Calculated properties

K3TcO5 in P3121; hybrid DFT (HSE06); computed band gap 3.4 eV
Be1 Cl4 Cs1 Rb1 in No. 11; hybrid DFT (HSE06); computed band gap 7.0 eV
Ag3 Sb1 Se4 in No. 31; r2SCAN+rVV10; computed band gap 0.3 eV
C12H10Cl2HgN2 in No. 2; hybrid DFT (HSE06); computed band gap 2.9 eV
C12H22O2 in No. 4; hybrid DFT (HSE06); computed band gap 6.0 eV
Ca1 Mn1 S3 Sr1 in No. 63; hybrid DFT (HSE06); computed band gap 2.9 eV
EuCuScS3 in Cmcm; hybrid DFT (HSE06); computed band gap 1.4 eV; vs expt.: band gap = 1.63 eV (powder, diffuse reflectance)
As1 Cs4 K2 Sb1 in No. 187; hybrid DFT (HSE06); computed band gap 0.7 eV
C9H8O in No. 14; hybrid DFT (HSE06); computed band gap 3.5 eV
C7H6O4S in No. 14; r2SCAN+rVV10; computed band gap 3.1 eV
C12H8N6O2S2 in P-1; r2SCAN+rVV10; computed band gap 0.8 eV
Ba1 K2 O4 Th1 in No. 10; hybrid DFT (HSE06); computed band gap 4.5 eV